Within DFT (PBEsol), BaAl$_{2}$SiSe$_{6}$ [No. 1] is found to have a static dielectric constant of 13.6.

Experimentally, unstrained LiO (P63/mmc) has a highest zone-centre phonon of 788 cm⁻¹ (powder, Raman). Within DFT (PBEsol), LiO [No. 12] (-1.2% axial strain in the [010] direction) (remark: without LO-TO splitting) is found to have a highest zone-center phonon frequency of 882 cm⁻¹.

Within SCAN+rVV10, IrAsTe [No. 31] (under biaxial strain of +2% in the (100) plane) is found to have a volume of 20.5 Å³ per atom.

Within DFT (PBEsol), CuP [Cmcm] (on the lattice of RuP) is found to have an electrons' mean free path at 300 K of 3.768 nm.

Measurements on unstrained PbO (P4/nmm) find a volume of 19.64 Å³/atom (2 K, diffraction). litharge (PbO) (+1.6% axial strain in the [100] direction) was studied in DFT-LDA, where its volume equals 19.0 Å³ per atom.

NaLiTe [No. 129] was studied in DFT (PBEsol), where its elastic constant C33 equals 42.07 GPa, its elastic constant C44 equals 14.40 GPa, its Poisson's ratio (Hill average) equals 0.252, its longitudinal speed of sound in a polycrystal equals 3.554 km/s, its transverse speed of sound in a polycrystal equals 2.046 km/s and its elastic Debye temperature equals 232.7 K.

Within HSE06+D3(BJ), InGa$_{3}$TeSe$_{2}$S [No. 8] is found to have a mean electron effective mass of 0.19 electron masses.

ScCuAl$_{2}$ [No. 123] was studied in hybrid DFT (HSE06), where its bulk modulus equals 91 GPa.

Rb$_{2}$RuClBr$_{5}$ [No. 107] was studied in DFT (r2SCAN), where its lowest optical phonon at the zone centre (negative if imaginary) equals -41.29 cm⁻¹.

Within DFT (PBEsol), TiIr [No. 63] (keeping the VIr lattice) is found to have an electron-phonon coupling constant λ of 0.483 and an electrons' mean free path at 300 K of 5.509 nm.

Within PET-OMAD-S (machine-learned potential), GaBP$_{2}$ [No. 156] (+1% axial strain in the [1-100] direction) is found to have a volume of 15.6 Å³ per atom.

Ca$_{2}$LaN$_{2}$ [No. 166] was studied in rVV10, where its elastic constant C33 equals 70.22 GPa, its elastic constant C44 equals 2.96 GPa and its Poisson's ratio (Hill average) equals 0.338.

Within DFT (r2SCAN), Ga$_{3}$Al$_{3}$P$_{2}$Bi$_{4}$ [No. 156] is found to have a volume of 27.9 Å³ per atom.

Ti$_{4}$Ru [No. 87] was studied in hybrid DFT (HSE06), where its formation energy equals -0.38 eV per atom.

Within MACE-MPA-0 (machine-learned potential), Cu$_{2}$SnS$_{3}$ [No. 44] (under biaxial strain of -2% in the (001) plane) is found to have an energy relative to the unstrained cell of 3.249 meV/atom and a mean in-plane stress, positive in tension of -1.300 GPa.

Within EAM (force field), PtAg$_{5}$ [No. 187] is found to have a volume of 16.5 Å³ per atom.

HfZrTi2Si2 [Cm] was studied in r2SCAN+SOC, where its density of states within about 0.2 eV of the Fermi level equals 0.439 states/eV per atom.

Mg$_{2}$TiSe$_{4}$ [No. 227] (pressure: 1.5 GPa) was studied in DFT-LDA, where its lowest optical phonon at the zone centre (negative if imaginary) equals 53.87 cm⁻¹.

HgZn$_{3}$Se$_{2}$Te$_{2}$ [No. 160] (+2% axial strain in the [1-100] direction) was studied in Stillinger-Weber (force field), where its volume equals 26.8 Å³ per atom.

Within DFT (PBEsol), In$_{2}$GaAlSb$_{2}$As$_{2}$ [No. 1] is found to have a volume of 28.2 Å³ per atom.

Within hybrid DFT (HSE06), InAl3P3Sb [P3m1] (on the lattice of GaAl3P3Sb) (remark: without LO-TO splitting) is found to have a highest zone-center phonon frequency of 486 cm⁻¹.

Within DFT-LDA, Cd$_{4}$SeSPo$_{2}$ [No. 82] is found to have an elastic Debye temperature of 146.9 K.

Within r2SCAN-L, ZrRh$_{2}$Pd [No. 123] is found to have a computed band gap of 0.00 eV.

Within DFT-LDA, LiCaCoH$_{6}$ [No. 216] is found to have a Poisson's ratio (Hill average) of 0.245, a longitudinal speed of sound in a polycrystal of 6.215 km/s, a transverse speed of sound in a polycrystal of 3.614 km/s and an elastic Debye temperature of 596.3 K.

YLuGe2O7 [C2] was studied in DFT-LDA (remark: doubtful: it includes the strain energy of another functional's geometry), where its formation energy equals -2.91 eV per atom.

WNb$_{2}$Al$_{9}$ [No. 69] was studied in hybrid DFT (HSE06), where its density of states within about 0.4 eV of the Fermi level equals 0.263 states/eV per atom.

TlRbBi$_{2}$S$_{4}$ [No. 5] was studied in PET-OMAD-S (machine-learned potential) (remark: without LO-TO splitting), where its highest zone-center phonon frequency equals 269 cm⁻¹.

NaMnSb [No. 129] (uniaxially strained by -1.5% along [100], zero transverse strain) was studied in DFT-LDA, where its net magnetic moment equals 0.00 μB per atom.

CrRh$_{2}$ [No. 71] (keeping the MoRh$_{2}$ lattice) was studied in DFT (PBEsol), where its net magnetic moment equals 0.07 μB per atom.

Zn2STe [P3m1] was studied in Stillinger-Weber (force field), where its volume equals 24.2 Å³ per atom.

Within hybrid DFT (HSE06), Y$_{4}$LaAl$_{5}$ [No. 123] (keeping the Y$_{4}$ScAl$_{5}$ lattice) is found to have a computed band gap of 0.00 eV.

In$_{2}$GaB$_{6}$ [No. 166] was studied in DFT (r2SCAN) (remark: without LO-TO splitting), where its highest zone-center phonon frequency equals 767 cm⁻¹.